Computed values

## monoclinic C6H16ClIN2Zn in C2/c, at 2 GPa
r2SCAN+D3(BJ) results
remark: without LO-TO splitting
highest-frequency Γ mode without LO–TO splitting: 3183 cm^-1

## tetragonal Li8Pb in I4/mmm
vdW-DF-C09 results
remark: without LO-TO splitting
highest-frequency Γ mode without LO–TO splitting: 337 cm^-1

## cubic LuB12 in Fm-3m
PET-OMat-S (machine-learned potential) results
remark: without LO-TO splitting
highest-frequency Γ mode without LO–TO splitting: 1047 cm^-1
experimental value: highest zone-centre phonon = 1060 cm⁻¹ (single crystal, Raman scattering)

## tetragonal Co4CdIn3 in P4/mmm
HSE results
remark: without LO-TO splitting
highest-frequency Γ mode without LO–TO splitting: 219 cm^-1